crystal & space group & system & functional & remark & result & lab value \\
\hline
SrAg3Al2 & P6/mmm & - & MACE-MPA-0 (machine-learned potential) & without LO-TO splitting & highest-frequency Γ mode without LO–TO splitting 246 cm^-1 & - \\
rhombohedral Pd4ZnO8 & R-3m & - & DFT (r2SCAN) & - & volume per atom 12 A^3/atom & - \\
rhombohedral Hg3Zn4Te7 & R3m & -4.5% biaxial strain in the (0001) plane & DFT (r2SCAN) & - & volume per atom 30 A^3/atom & - \\
orthorhombic NiSb2O6 (nickel(II) antimonate) & Cmmm & - & SevenNet-0 (machine-learned potential) & - & B0 154 GPa & - \\
Hf2Nb2C3 & C2/m & - & RPA@r2SCAN & - & formation energy per atom -0.8 eV per atom & - \\
C4H4GaI3N2 & P-1 & -1.6% biaxial strain in the (001) plane & DFT-LDA & doubtful & electron effective mass m* 5.99 m0 & - \\
orthorhombic Ga5ScN6 & Pmm2 & on the lattice of Ga5AlN6 & hybrid DFT (HSE06) & - & theoretical Eg 3.6 eV & - \\
monoclinic PtPd2Cu6 & C2/m & - & DFT (r2SCAN) & - & formation energy per atom -0.1 eV per atom & - \\
orthorhombic Ni2In & Pnma & - & AM05 & - & electronic density of states near the Fermi level (within about 0.4 eV) 0.808 states/eV per atom & - \\
orthorhombic H3GaNF3 & Aem2 & +1.5% biaxial strain in the (010) plane & PET-OMat-S+D3(BJ) (machine-learned potential) & - & volume per atom 9 A^3/atom & unstrained H3GaNF3 (Aem2): volume = 9.14 Å³/atom (diffraction) \\
TiFe2In & P4/mmm & spins up-down-up-down & WC & doubtful: it includes the strain energy of another functional's geometry & energy relative to the FM-initialized state 7.666 meV per Fe atom & - \\
tetragonal Cs2ScI5 & P4/mmm & - & PET-OMAD-S (machine-learned potential) & - & formation energy per atom -1.6 eV per atom & - \\